{"formula": "NaScSTe", "sg": "R3m", "case": "R3m-type order, 50% pairs of dissimilar atoms", "xc": "PBE", "atomic volume [Å³/atom]": 24}
{"formula": "rock-salt LiH", "case": "uniaxial [111] strain of +1.6%", "lab value": "unstrained LiH (Fm-3m): volume 8.16 Å³/atom (diffraction)", "xc": "PBEsol", "atomic volume [Å³/atom]": 8}
{"formula": "BaAuInAs2", "sg": "P3m1", "case": "+1.5% uniaxial strain along [0001]", "xc": "rev-vdW-DF2", "atomic volume [Å³/atom]": 28}
{"formula": "Sr2HfNbO6 (strontium hafnium niobium oxide)", "sg": "P4/mmm", "xc": "r2SCAN", "atomic volume [Å³/atom]": 14}
{"formula": "Sc5AlN6 (scandium aluminum nitride)", "sg": "C2/m", "case": "ε_biax = -1.5% in the (001) plane", "xc": "PBEsol", "atomic volume [Å³/atom]": 11}
{"formula": "Pt2Ni2SiGe3", "sg": "Pm", "case": "ε_biax = -2% in the (001) plane", "xc": "MACE-MPA-0 (machine-learned potential)", "atomic volume [Å³/atom]": 15}
{"formula": "CsKGe2Br6", "sg": "Pm", "xc": "PBEsol", "atomic volume [Å³/atom]": 35}
{"formula": "RuCo2PdSi8 (ruthenium cobalt palladium silicide)", "sg": "P4/mmm", "xc": "PBEsol", "atomic volume [Å³/atom]": 14}
{"formula": "zinc-blende SiGe", "xc": "MACE-MPA-0 (machine-learned potential)", "atomic volume [Å³/atom]": 22}
{"formula": "orthorhombic tridymite (SiO2)", "sg": "C2221", "case": "ε_biax = +1% in the (100) plane", "lab value": "unstrained SiO2 (C2221): volume 15.08 Å³/atom (diffraction)", "xc": "PET-OMAD-S (machine-learned potential)", "atomic volume [Å³/atom]": 16}
{"formula": "intermetallic Ti4PdPt3Sn4", "sg": "P-43m", "xc": "r2SCAN", "atomic volume [Å³/atom]": 20}
{"formula": "CaBi2SnO6", "sg": "R-3", "case": "-1.5% biaxial strain in the (0001) plane", "xc": "AM05", "atomic volume [Å³/atom]": 15}
{"formula": "Hg3Zn3SeTe5", "sg": "P3m1", "xc": "PBEsol", "atomic volume [Å³/atom]": 30}
{"formula": "Y2ScAlN4 (yttrium scandium aluminum nitride)", "sg": "P4mm", "xc": "r2SCAN", "atomic volume [Å³/atom]": 13}
{"formula": "cubic double perovskite Sr2ZnWO6", "case": "P = 4 GPa", "lab value": "Sr2ZnWO6 (Fm-3m) at ambient pressure: volume 12.59 Å³/atom (diffraction)", "xc": "r2SCAN+rVV10", "atomic volume [Å³/atom]": 12}
{"formula": "RbCdSb", "sg": "P4/nmm", "case": "+2.4% biaxial strain in the (001) plane", "xc": "optB88-vdW", "atomic volume [Å³/atom]": 35}
{"formula": "Sr2ZrRuO6", "sg": "I4/m", "xc": "SevenNet-0 (machine-learned potential)", "atomic volume [Å³/atom]": 13}
{"formula": "BaSrMo2O6", "sg": "P4/mmm", "case": "-1% biaxial strain in the (110) plane", "xc": "PBEsol", "atomic volume [Å³/atom]": 13}
{"formula": "intermetallic Pd2AgSn2", "sg": "P3m1", "xc": "RPBE", "atomic volume [Å³/atom]": 21}
{"formula": "Au2GeS3", "sg": "Cc", "xc": "PBEsol", "atomic volume [Å³/atom]": 22}
{"formula": "BaSnO2S", "sg": "P4/mmm", "case": "P = 10 GPa", "xc": "PBE", "atomic volume [Å³/atom]": 17}
{"formula": "cubic BaTiO3", "sg": "Pm-3m", "case": "uniaxial [111] strain of +2%", "lab value": "unstrained BaTiO3 (Pm-3m): volume 13.61 Å³/atom (diffraction)", "xc": "rigid-ion Morse (force field)", "atomic volume [Å³/atom]": 13}
{"formula": "anduoite (RuAs2)", "case": "uniaxial [010] strain of -0.75%", "lab value": "unstrained RuAs2 (Pnnm): volume 16.61 Å³/atom (diffraction)", "xc": "r2SCAN", "atomic volume [Å³/atom]": 17}
{"formula": "Ba2ZnWO6", "sg": "Fm-3m", "case": "-1.2% uniaxial strain along [110]", "lab value": "unstrained Ba2ZnWO6 (Fm-3m): volume 13.37 Å³/atom (diffraction)", "xc": "PET-MAD-S 1.6+D3(BJ) (machine-learned potential)", "atomic volume [Å³/atom]": 13}
{"formula": "TiHfGe2 (titanium hafnium germanide)", "sg": "Cmmm", "case": "P = 5 GPa", "xc": "PBE", "atomic volume [Å³/atom]": 17}
{"formula": "rock-salt MgSe", "xc": "PBE", "atomic volume [Å³/atom]": 21}
{"formula": "CsRbSnI6 (cesium rubidium tin iodide)", "sg": "F-43m", "case": "ε_biax = -1.5% in the (111) plane", "xc": "PET-OMat-S (machine-learned potential)", "atomic volume [Å³/atom]": 47}
{"formula": "LaLuO3 (lanthanum lutetium oxide)", "sg": "R-3c", "case": "P = 8 GPa", "xc": "MACE-MPA-0 (machine-learned potential)", "atomic volume [Å³/atom]": 14}
{"formula": "intermetallic Mn4ZnAl11", "sg": "P4mm", "xc": "PBE", "atomic volume [Å³/atom]": 14}
{"formula": "intermetallic Ru9Pt", "sg": "P-6m2", "xc": "SevenNet-l3i5 (machine-learned potential)", "atomic volume [Å³/atom]": 14}
{"formula": "Al5GaAs4Sb2", "sg": "P1", "case": "-2% biaxial strain in the (100) plane", "xc": "PBE", "atomic volume [Å³/atom]": 25}
{"formula": "MoSeTe", "sg": "P63mc", "case": "-1.6% biaxial strain in the (0001) plane", "xc": "LDA", "atomic volume [Å³/atom]": 21}